CsScH2As2O8 (P21/c): calculated and measured properties

Volume: calculated: r2SCAN+rVV10 13.64 Å³/atom; r²SCAN 13.96 Å³/atom | experiment: 13.90 Å³/atom (293 K, diffraction)